First-principles data

Calculations on tetragonal MoWO<sub>6</sub> in P4mm ((001) biaxial strain, ε = -1%) with DFT-PBE yield a volume of 14.4 Å³/atom.
Calculations on rhombohedral CdK<sub>4</sub>P<sub>2</sub> in R-3m (+0.8% uniaxial strain parallel to [11-20]) with DFT-r2SCAN yield a mean transverse strain of -0.180 %.
With MACE-MPA-0 (machine-learned potential), we obtain for Ruddlesden-Popper SnBa<sub>2</sub>O<sub>4</sub> in I4/mmm a volume of 17.0 Å³/atom. In experiments on SnBa2O4 (I4/mmm), the volume is 16.17 Å³/atom (diffraction).
With DFT-PBE, we obtain for tetragonal Fe<sub>7</sub>MnN<sub>2</sub> in P4/mmm an energy of formation of -0.02 eV/atom.
Calculations on trigonal Bi<sub>4</sub>SnTe<sub>7</sub> in P-3m1 ((0001) biaxial strain, ε = +3.6%) with HSE06@PBE (remark: doubtful: the step to a band edge, which was taken from another method's bands, may not hold here) yield a computed band gap of 0.33 eV.
Calculations on Ti4Ta2CN in P-3m1 with PET-OMat-S (machine-learned potential) yield a lowest optical phonon at the zone centre (negative if imaginary) of 19.43 cm⁻¹.
With SevenNet-0 (machine-learned potential), we obtain for hexagonal Sn<sub>4</sub>AlInO<sub>2</sub> in P-6m2 an energy of formation of -0.47 eV/atom.
With DFT-PBEsol, we obtain for monoclinic FePd<sub>2</sub>AgO<sub>4</sub> in C2/m ((001) plane strained biaxially by -3%, remaining dimensions unchanged) a density of states within about 0.2 eV of the Fermi level of 0.591 states/eV per atom, a spin polarisation near the Fermi level of -21.09 %, a largest spin moment on one atom of 1.515 μB and a mean in-plane stress, positive in tension of -14.36 GPa.
Calculations on rhombohedral TaLaSn<sub>2</sub>O<sub>6</sub> in R-3 with DFT-PBE yield an energy of formation of -2.31 eV/atom.
With PET-MAD-S 1.6 (machine-learned potential), we obtain for orthorhombic Al<sub>2</sub>NiRu in Cmmm (+2% uniaxial strain parallel to [100]) an energy relative to the unstrained cell of 4.000 meV/atom and a uniaxial stress, positive in tension of 5.018 GPa.
With bond-order (force field), we obtain for sphalerite-type CdTe (+1% uniaxial strain parallel to [111]) a volume of 34.2 Å³/atom. Measurements on unstrained CdTe (F-43m) find a volume of 34.01 Å³/atom (diffraction).
With DFT-r2SCAN, we obtain for trigonal W<sub>2</sub>Ta<sub>2</sub>Se<sub>5</sub>Te<sub>3</sub> in P3m1 ((0001) biaxial strain, ε = -2.25%) (remark: doubtful: the average over energy may be far from the value at the Fermi level itself, and can even change the other way) a density of states within about 0.4 eV of the Fermi level of 0.433 states/eV per atom.
With DFT (LDA), we obtain for rutile GeO<sub>2</sub> in P4<sub>2</sub>/mnm (initial structure: rutile) a volume of 9.2 Å³/atom. In experiments on it, the volume is 9.26 Å³/atom (diffraction).
Calculations on tetragonal Ga<sub>5</sub>CuSe<sub>8</sub> in P-42m (-3.6% uniaxial strain parallel to [110]) with DFT-PBEsol yield a volume of 23.0 Å³/atom.
Calculations on rhombohedral WB<sub>2</sub> in R-3m with DFT-PBEsol yield a resistivity times mean free path, ρλ (along c) of 6.459 10⁻¹⁶ Ω m².
Calculations on a 2D form of CrGeTe<sub>3</sub> (constrained to the CrSiTe<sub>3</sub> lattice) with HSE03 yield a net moment of 0.60 μB/atom.
Calculations on monoclinic SnSSe in Cm (+1% uniaxial strain parallel to [010]) with PBE+D3(BJ) yield a longest distance from Sn to its first shell of neighbours of 2.722 Å.
With DFT-HSE06, we obtain for ZrTiO4 in P2/c (+2% biaxial strain in the (010) plane) (remark: doubtful: the step to a band edge, which was taken from another method's bands, may not hold here) a computed band gap of 4.42 eV. When unstrained ZrTiO4 (alloy, Pbcn) is measured, the band gap is 3.65 eV (diffuse reflectance at room temperature).
With rev-vdW-DF2, we obtain for hexagonal Sn<sub>4</sub>Rh<sub>6</sub>YLa in P6/mmm an energy of formation of -0.44 eV/atom.
With DFT (LDA), we obtain for rhombohedral BAlAsSb in R3m a bulk modulus of 67 GPa.
With PBE+D3(BJ), we obtain for trigonal V<sub>2</sub>Mo<sub>2</sub>S<sub>5</sub>Se<sub>3</sub> in P3m1 an energy of formation of -0.88 eV/atom.
Calculations on monoclinic MoWSe<sub>4</sub> in C2/m (-4.5% axial strain along [010] at fixed cross-section) with PBE+D3(BJ) (remark: doubtful) yield a hole mass (harmonic mean over directions) of 1.013 m_e.
Calculations on monoclinic Nb<sub>2</sub>HfN<sub>3</sub> in P2/m (at a pressure of 15 GPa) with rev-vdW-DF2 yield a density of states within about 0.4 eV of the Fermi level of 0.386 states/eV per atom.
Calculations on cubic HgSr in Pm-3m with PET-OMAD-S (machine-learned potential) yield a shear modulus (Hill average) of 18.40 GPa, a Young's modulus (Hill average) of 46.18 GPa, an elastic constant C11 of 51.86 GPa, an elastic constant C12 of 21.16 GPa, an elastic constant C44 of 20.77 GPa and a Poisson's ratio (Hill average) of 0.255.